{"formula": "Ga3AlP2Sb2", "sg": "Cmm2", "xc": "BLYP", "lowest q = 0 optical phonon frequency ν_opt (minus sign if imaginary) [cm^-1]": 68.30}
{"formula": "BaMgSi3", "sg": "I-4m2", "xc": "HISS", "remark": "without LO-TO splitting", "highest Γ-point phonon frequency [cm^-1]": 341}
{"formula": "MgRh2In", "sg": "Fm-3m", "xc": "HISS", "D(E) averaged from about 0.2 eV below to about 0.2 eV above E_F [states/eV per atom]": 0.240}
{"formula": "CaCuTeF", "sg": "P4/nmm", "case": "+1.5% (001) biaxial strain, out-of-plane dimension fixed", "xc": "vdW-DF3-opt2", "total energy per atom referenced to zero strain [meV atom⁻¹]": 3.058, "average in-plane stress (σ_xx + σ_yy)/2 (tensile > 0) [GPa]": 2.127}
{"formula": "RbLiZnF6", "sg": "P312", "case": "under uniaxial strain of -0.75% in the [0001] direction", "xc": "HSE06", "D(E) averaged from about 0.2 eV below to about 0.2 eV above E_F [states/eV per atom]": 0.856}
{"formula": "Li3BrICl", "sg": "Cc", "xc": "r2SCAN", "mean clamped-ion dielectric constant": 2.758, "direction-averaged n(0)": 1.661}
{"formula": "ScInSb2S6", "sg": "R3m", "xc": "GW (G₀W₀@PBEsol)", "calculated smallest direct gap [eV]": 1.172}
{"formula": "LiGaC", "sg": "F-43m", "xc": "PET-OMat-S (machine-learned potential)", "longitudinal wave velocity of the polycrystalline aggregate [km s⁻¹]": 7.555, "transverse sound velocity v_t of the polycrystalline aggregate [km s⁻¹]": 4.926, "elastic Debye temperature θ_D [K]": 737.8}
{"formula": "Ti2PdAg", "sg": "P4/mmm", "xc": "r2SCAN", "lowest q = 0 optical phonon frequency ν_opt (minus sign if imaginary) [cm^-1]": 88.15}
{"formula": "tin(IV) sulfide", "sg": "P21/c", "xc": "TPSSh", "calculated band gap [eV]": 2.6, "measured": "SnS2 (P-3m1): band gap 2.1 eV (n-type)"}
{"formula": "NbW3TiC5", "sg": "P3m1", "xc": "PET-OMat-S (machine-learned potential)", "bulk elastic modulus [GPa]": 315}
{"formula": "Cs4BeBi2", "sg": "R-3m", "xc": "PBEsol", "bulk elastic modulus [GPa]": 11}
{"formula": "InBNAs", "sg": "R3m", "xc": "LDA", "E_f [eV/atom]": 0.1}
{"formula": "indium(III) phosphide", "case": "+2% (110) biaxial strain", "xc": "CHGNet 0.3.0 (machine-learned potential)", "average volume per atom [Å³ per atom]": 27, "measured": "unstrained InP (F-43m): volume 25.27 Å³/atom (diffraction)"}
{"formula": "Bi2Te2Se", "sg": "Cm", "xc": "PET-OMat-S+D3(BJ) (machine-learned potential)", "average volume per atom [Å³ per atom]": 32}
{"formula": "CuInAg", "sg": "P21/m", "xc": "optB86b-vdW", "D(E) averaged from about 0.2 eV below to about 0.2 eV above E_F [states/eV per atom]": 0.258}
{"formula": "HfTa3Nb2Au2", "sg": "I4mm", "xc": "PET-OMat-S (machine-learned potential)", "bulk elastic modulus [GPa]": 162}
{"formula": "Ag2In2Se3S", "sg": "Pm", "case": "uniaxially strained by +2% along [010], zero transverse strain", "xc": "PET-OMat-S (machine-learned potential)", "lowest q = 0 optical phonon frequency ν_opt (minus sign if imaginary) [cm^-1]": 24.10}
{"formula": "K2TaBiO6", "sg": "Fm-3m", "xc": "MACE-MPA-0 (machine-learned potential)", "longitudinal wave velocity of the polycrystalline aggregate [km s⁻¹]": 6.006, "transverse sound velocity v_t of the polycrystalline aggregate [km s⁻¹]": 3.631, "elastic Debye temperature θ_D [K]": 491.9}
{"formula": "Ba2IrCu", "sg": "R3m", "case": "+0.75% (0001) biaxial strain", "xc": "r2SCAN", "D(E) averaged from about 0.2 eV below to about 0.2 eV above E_F [states/eV per atom]": 0.489, "total energy per atom referenced to zero strain [meV atom⁻¹]": 1.170, "average in-plane stress (σ_xx + σ_yy)/2 (tensile > 0) [GPa]": 0.695}
{"formula": "TaV2C2", "sg": "R-3m", "xc": "PBEsol", "bulk elastic modulus [GPa]": 254}
{"formula": "CaZr2Ir2", "sg": "Fmmm", "xc": "r2SCAN", "D(E) averaged from about 0.4 eV below to about 0.4 eV above E_F [states/eV per atom]": 0.634, "highest Gamma-point phonon wavenumber of the calculated cell [cm^-1]": 269.9}
{"formula": "D03 Cu3Al", "case": "+2% (111) biaxial strain", "xc": "PBEsol+D3(BJ)", "remark": "without LO-TO splitting", "highest Γ-point phonon frequency [cm^-1]": 325}
{"formula": "BaAgGa3", "sg": "I4mm", "case": "+2.4% (001) biaxial strain", "xc": "PBEsol", "remark": "doubtful", "D(E) averaged from about 0.2 eV below to about 0.2 eV above E_F [states/eV per atom]": 0.451, "total energy per atom referenced to zero strain [meV atom⁻¹]": 5.643}
{"formula": "Ag2BiAsO6", "sg": "C2", "xc": "optPBE-vdW", "average volume per atom [Å³ per atom]": 14}
{"formula": "La2LuAlS6", "sg": "R3", "xc": "PBEsol", "C13 [GPa]": 42.85, "C33 [GPa]": 47.15, "C44 [GPa]": 28.82, "Poisson's ratio from the Hill-averaged bulk and shear moduli": 0.318, "longitudinal wave velocity of the polycrystalline aggregate [km s⁻¹]": 4.231, "transverse sound velocity v_t of the polycrystalline aggregate [km s⁻¹]": 2.185}
{"formula": "Al2C3", "sg": "C2/m", "xc": "rSCAN", "calculated band gap [eV]": 0.0}
{"formula": "Ag2ZnSnS4", "sg": "I-4", "case": "at 8 GPa", "xc": "PBEsol", "remark": "without LO-TO splitting", "highest Γ-point phonon frequency [cm^-1]": 379}
{"formula": "SrCa2LiN", "sg": "P4/mmm", "case": "using the SrCa2AgN cell parameters", "xc": "PBEsol", "phonon-limited in-plane resistivity ρ_ab at 300 K [μΩ cm]": 24.09, "ρ_ph(300 K) along c [μΩ cm]": 22.57, "dimensionless electron–phonon coupling λ_el-ph": 0.213, "electron mean free path at 300 K [nm]": 7.866}
{"formula": "GdSnN", "sg": "P4/nmm", "xc": "MACE-MPA-0 (machine-learned potential)", "remark": "without LO-TO splitting", "highest Γ-point phonon frequency [cm^-1]": 480}
{"formula": "CsNaS", "sg": "R-3m", "xc": "PET-OMAD-S (machine-learned potential)", "C44 [GPa]": 11.12, "Poisson's ratio from the Hill-averaged bulk and shear moduli": 0.274, "longitudinal wave velocity of the polycrystalline aggregate [km s⁻¹]": 2.642, "transverse sound velocity v_t of the polycrystalline aggregate [km s⁻¹]": 1.475, "elastic Debye temperature θ_D [K]": 152.0}
{"formula": "L12 NbRu3", "sg": "Pm-3m", "case": "+2% uniaxial strain along [001], other dimensions held", "xc": "PBEsol", "D(E) averaged from about 0.2 eV below to about 0.2 eV above E_F [states/eV per atom]": 1.108, "Fermi-surface average of v_F [10⁵ m/s]": 4.802, "total energy per atom referenced to zero strain [meV atom⁻¹]": 6.674, "uniaxial tensile stress (negative in compression) [GPa]": 8.006}